First-principles data

With PET-OMAD-S (machine-learned potential), we obtain for Ru (space group Fm-3m) a VRH Poisson's ratio of 0.241, a polycrystalline P-wave velocity of 6.913 km s⁻¹, a transverse sound velocity vt of the polycrystalline aggregate of 4.038 km s⁻¹ and a ΘD (elastic) of 561.8 K. When Ru (A3, P63/mmc) is measured, the Debye temperature is 580 K. When Ru (P63/mmc) is measured, the longitudinal speed of sound is 6530 m/s and the transverse speed of sound is 3.93 km/s (single crystal, 295 K). When Ru (hcp, P63/mmc) is measured, the Poisson's ratio is 0.25 (298 K, annealed).

Calculations on Ir2WNb (space group Pmmm) with PBEsol yield a VRH Poisson's ratio of 0.287, a polycrystalline P-wave velocity of 5.415 km s⁻¹, a transverse sound velocity vt of the polycrystalline aggregate of 2.959 km s⁻¹ and a ΘD (elastic) of 397.3 K.

Calculations on SnN2 (space group Pa-3) with PBEsol yield a VRH Poisson's ratio of 0.202, a polycrystalline P-wave velocity of 7.252 km s⁻¹, a transverse sound velocity vt of the polycrystalline aggregate of 4.430 km s⁻¹ and a ΘD (elastic) of 654.8 K.

Calculations on Zn4ZrY (space group F-43m) with PBEsol yield a VRH Poisson's ratio of 0.296, a polycrystalline P-wave velocity of 4.667 km s⁻¹, a transverse sound velocity vt of the polycrystalline aggregate of 2.513 km s⁻¹ and a ΘD (elastic) of 324.1 K.

Calculations on V2GaInAs4 (space group Amm2) with PBEsol yield a VRH Poisson's ratio of 0.400, a polycrystalline P-wave velocity of 3.934 km s⁻¹, a transverse sound velocity vt of the polycrystalline aggregate of 1.608 km s⁻¹ and a ΘD (elastic) of 188.7 K.

Calculations on IrPtMo6 (space group Pm-3) with PBEsol yield a VRH Poisson's ratio of 0.349, a polycrystalline P-wave velocity of 5.714 km s⁻¹, a transverse sound velocity vt of the polycrystalline aggregate of 2.753 km s⁻¹ and a ΘD (elastic) of 372.3 K.

With PBEsol, we obtain for HgMgLiP (space group F-43m) a VRH Poisson's ratio of 0.334, a polycrystalline P-wave velocity of 3.719 km s⁻¹, a transverse sound velocity vt of the polycrystalline aggregate of 1.857 km s⁻¹ and a ΘD (elastic) of 237.9 K.

Calculations on Ba2Mn2Ni2Sb3As (space group C2) with PBEsol yield a VRH Poisson's ratio of 0.309, a polycrystalline P-wave velocity of 3.463 km s⁻¹, a transverse sound velocity vt of the polycrystalline aggregate of 1.820 km s⁻¹ and a ΘD (elastic) of 214.7 K.

Calculations on half-Heusler TiIrSb (space group F-43m) with PBEsol yield a VRH Poisson's ratio of 0.327, a polycrystalline P-wave velocity of 4.999 km s⁻¹, a transverse sound velocity vt of the polycrystalline aggregate of 2.536 km s⁻¹ and a ΘD (elastic) of 317.3 K.

With HSE06, we obtain for ScCu4Cd (space group F-43m) a VRH Poisson's ratio of 0.292, a polycrystalline P-wave velocity of 4.764 km s⁻¹, a transverse sound velocity vt of the polycrystalline aggregate of 2.582 km s⁻¹ and a ΘD (elastic) of 350.0 K.

Calculations on Ag2CuZr (space group I-4m2) with PBEsol yield a VRH Poisson's ratio of 0.404.

Calculations on InIr3 (space group Pm-3m) with optB86b-vdW yield a VRH Poisson's ratio of 0.347, a polycrystalline P-wave velocity of 4.558 km s⁻¹, a transverse sound velocity vt of the polycrystalline aggregate of 2.204 km s⁻¹ and a ΘD (elastic) of 295.1 K.

With HSE06, we obtain for Al2Pt2RuCoTi2 (space group C222) a VRH Poisson's ratio of 0.279, a polycrystalline P-wave velocity of 5.803 km s⁻¹, a transverse sound velocity vt of the polycrystalline aggregate of 3.211 km s⁻¹ and a ΘD (elastic) of 440.4 K.

Calculations on NiPtW2 (space group Pmm2) with PBEsol yield a VRH Poisson's ratio of 0.314, a polycrystalline P-wave velocity of 5.113 km s⁻¹, a transverse sound velocity vt of the polycrystalline aggregate of 2.662 km s⁻¹ and a ΘD (elastic) of 367.0 K.

With PBEsol, we obtain for PtAuTiMg (space group F-43m) a VRH Poisson's ratio of 0.371, a polycrystalline P-wave velocity of 4.168 km s⁻¹, a transverse sound velocity vt of the polycrystalline aggregate of 1.886 km s⁻¹ and a ΘD (elastic) of 250.8 K.

With LDA, we obtain for PbZrF6 (space group Fm-3m) a VRH Poisson's ratio of 0.365.

With PBEsol, we obtain for AgCuCaBa (space group Amm2) a VRH Poisson's ratio of 0.301, a polycrystalline P-wave velocity of 3.080 km s⁻¹, a transverse sound velocity vt of the polycrystalline aggregate of 1.643 km s⁻¹ and a ΘD (elastic) of 178.9 K.

Calculations on GaAuZr (space group F-43m) with PBEsol yield a VRH Poisson's ratio of 0.322, a polycrystalline P-wave velocity of 4.511 km s⁻¹, a transverse sound velocity vt of the polycrystalline aggregate of 2.311 km s⁻¹ and a ΘD (elastic) of 283.5 K.

Calculations on RuYNaH6 (space group F-43m) with N12 yield a VRH Poisson's ratio of 0.223, a polycrystalline P-wave velocity of 5.523 km s⁻¹, a transverse sound velocity vt of the polycrystalline aggregate of 3.299 km s⁻¹ and a ΘD (elastic) of 519.6 K.

Calculations on SrLu2Se4 (space group Fd-3m) with PBEsol yield a VRH Poisson's ratio of 0.444.

Calculations on RuLuKH6 (space group F-43m) with PBEsol yield a VRH Poisson's ratio of 0.288, a polycrystalline P-wave velocity of 4.287 km s⁻¹, a transverse sound velocity vt of the polycrystalline aggregate of 2.340 km s⁻¹ and a ΘD (elastic) of 359.5 K.

With PBEsol, we obtain for CuAgRuTa (space group Pmmm) a VRH Poisson's ratio of 0.372, a polycrystalline P-wave velocity of 4.730 km s⁻¹, a transverse sound velocity vt of the polycrystalline aggregate of 2.137 km s⁻¹ and a ΘD (elastic) of 293.5 K.

Calculations on SnLa3O (space group Pm-3m) with PBEsol yield a VRH Poisson's ratio of 0.283, a polycrystalline P-wave velocity of 4.222 km s⁻¹, a transverse sound velocity vt of the polycrystalline aggregate of 2.323 km s⁻¹ and a ΘD (elastic) of 264.4 K.

Calculations on ZrHf3 (space group Pmm2) with PBEsol yield a VRH Poisson's ratio of 0.298, a polycrystalline P-wave velocity of 3.868 km s⁻¹, a transverse sound velocity vt of the polycrystalline aggregate of 2.076 km s⁻¹ and a ΘD (elastic) of 247.0 K.

Calculations on TiTaWAl (space group F-43m) with r2SCAN yield a VRH Poisson's ratio of 0.338, a polycrystalline P-wave velocity of 5.032 km s⁻¹, a transverse sound velocity vt of the polycrystalline aggregate of 2.489 km s⁻¹ and a ΘD (elastic) of 327.5 K.

Calculations on AlCoCuTi (space group F-43m) with HSE06 yield a VRH Poisson's ratio of 0.337, a polycrystalline P-wave velocity of 6.298 km s⁻¹, a transverse sound velocity vt of the polycrystalline aggregate of 3.121 km s⁻¹ and a ΘD (elastic) of 447.3 K.

Calculations on Y2BaO4 (space group Fd-3m) with PBEsol yield a VRH Poisson's ratio of 0.363, a polycrystalline P-wave velocity of 5.504 km s⁻¹, a transverse sound velocity vt of the polycrystalline aggregate of 2.553 km s⁻¹ and a ΘD (elastic) of 331.4 K.

Calculations on ScZr3N (space group Pm-3m) with PBEsol yield a VRH Poisson's ratio of 0.277, a polycrystalline P-wave velocity of 6.141 km s⁻¹, a transverse sound velocity vt of the polycrystalline aggregate of 3.410 km s⁻¹ and a ΘD (elastic) of 428.4 K.

Calculations on GaCuPdRu (space group Pmmm) with PBEsol yield a VRH Poisson's ratio of 0.336, a polycrystalline P-wave velocity of 5.385 km s⁻¹, a transverse sound velocity vt of the polycrystalline aggregate of 2.677 km s⁻¹ and a ΘD (elastic) of 378.7 K.

With PBEsol, we obtain for MoNb2Ta (space group Immm) a VRH Poisson's ratio of 0.375, a polycrystalline P-wave velocity of 5.040 km s⁻¹, a transverse sound velocity vt of the polycrystalline aggregate of 2.251 km s⁻¹ and a ΘD (elastic) of 294.6 K.

Calculations on LaYAg2 (space group Amm2) with PBEsol yield a VRH Poisson's ratio of 0.423, a polycrystalline P-wave velocity of 3.192 km s⁻¹, a transverse sound velocity vt of the polycrystalline aggregate of 1.166 km s⁻¹ and a ΘD (elastic) of 133.8 K.

With PBEsol, we obtain for MgTiZnGa (space group Pmmm) a VRH Poisson's ratio of 0.228, a polycrystalline P-wave velocity of 5.683 km s⁻¹, a transverse sound velocity vt of the polycrystalline aggregate of 3.373 km s⁻¹ and a ΘD (elastic) of 443.8 K.